Computed values

At the HSEsol level, rock-salt NaF (Fm-3m) shows a bulk modulus of 53 GPa. In the lab, it shows a bulk modulus of 49 GPa (polycrystal, 298 K). At the vdW-DF-cx level, cesium silver bismuth bromide (Fm-3m, #225) shows a bulk modulus of 26 GPa. When it is measured, the bulk modulus is 27.3 GPa. At the HSEsol level, zinc blende cadmium sulfide shows a bulk modulus of 65 GPa. Experiment gives CdS (P63mc) a bulk modulus of 59 GPa. At the B3LYP level, B1 rubidium bromide shows a bulk modulus of 12 GPa. As measured, it has a bulk modulus of 13 GPa (NaCl structure, 298 K, adiabatic). At the r²SCAN+rVV10 level, rock-salt LaTe (Fm-3m) shows a bulk modulus of 61 GPa. In experiments on it, the bulk modulus is 55 GPa. At the RPBE level, beta-HfB2O5 shows a bulk modulus of 204 GPa. Experimentally, it has a bulk modulus of 223 GPa (single crystal, synchrotron single-crystal X-ray diffraction in a diamond anvil cell). At the BLYP, Reuss's bound, as under hydrostatic pressure level, yttrium barium copper oxide (Pmmm, #47) shows a bulk modulus of 82 GPa. Measurements on it find a bulk modulus of 72.5 GPa (200 K, bulk YBCO with microcracks). At the r2SCAN level, zirconium silicate (I41/amd, #141) shows a bulk modulus of 226 GPa. Experimentally, ZrSiO4 (I41/amd) has a bulk modulus of 233.3 GPa (zircon, 293 K, resonant ultrasound spectroscopy). According to PBE0, ilmenite FeTiO3 (R-3) has a bulk modulus of 187 GPa. When it is measured, the bulk modulus is 177 GPa (ilmenite, isothermal, K' fixed at 4, high-pressure X-ray diffraction). At the BLYP level, Mg7Si4O14(OH)2 (C2, #5) shows a bulk modulus of 122 GPa. In experiments on Mg1.75SiH0.5O4 (alloy, wadsleyite, Imma), the bulk modulus is 153 GPa (single crystal, hydrous; K0' fixed at 4, single-crystal X-ray diffraction). According to HSE06+D3, on the crystal relaxed again in that, Bi2Ge3O9 (P63/m) has a bulk modulus of 53 GPa. At the PBEsol level, wulfenite (lead molybdate) shows a bulk modulus of 74 GPa. When it is measured, the bulk modulus is 72.4 GPa (wulfenite, single crystal, 298 K, adiabatic). According to revPBE+D3, wolframite-type zinc tungstate has a bulk modulus of 142 GPa. In the lab, ZnWO4 (P2/c) shows a bulk modulus of 145 GPa (wolframite, powder, high-pressure x-ray diffraction). At the BEEF-vdW, Reuss's bound, as under hydrostatic pressure level, KPb2Cl5 (P21/c) shows a bulk modulus of 11 GPa. At the r²SCAN0 level, gamma-CuBr (F-43m) shows a bulk modulus of 45 GPa. When CuBr (F-43m) is measured, the bulk modulus is 38.7 GPa. At the rVV10 level, åkermanite (dicalcium magnesium disilicate) shows a bulk modulus of 93 GPa. Experiment gives it a bulk modulus of 93.5 GPa (powder, synchrotron X-ray diffraction).